First-principles data

We ran HSE06+D3 on CaGa2O4 (space group Pna21) (remark: of the electrons alone, at long wavelengths) and found that its real part of the refractive index is 1.77 and its birefringence Δn is 0.0414. Experimentally, CaGa2O4 (phase not stated) has a refractive index of 1.778 (at 589 nm, greatest principal value).
We ran AM05 on rock-salt NaF (space group Fm-3m) and found that its bulk modulus K is 43 GPa. In experiments on it, the bulk modulus is 46.7 GPa (villiaumite, piston-cylinder compression).
We ran PBE on rutile TiO2 (space group P42/mnm) and found that its ΔHf is -3.02 eV per atom. As measured, it has a formation enthalpy of -944 kJ/mol, or -3.261 eV/atom (rutile, 298 K).
We ran B3LYP on Pb2(VO)3(SeO3)5 (space group Pnma) and found that its lattice constant a is 17.775 Å, its lattice parameter b is 10.907 Å and its c lattice constant is 9.190 Å. Experiment gives it a = 17.013, b = 10.71, c = 9.059 Å (293 K, diffraction, on the paper's own axes).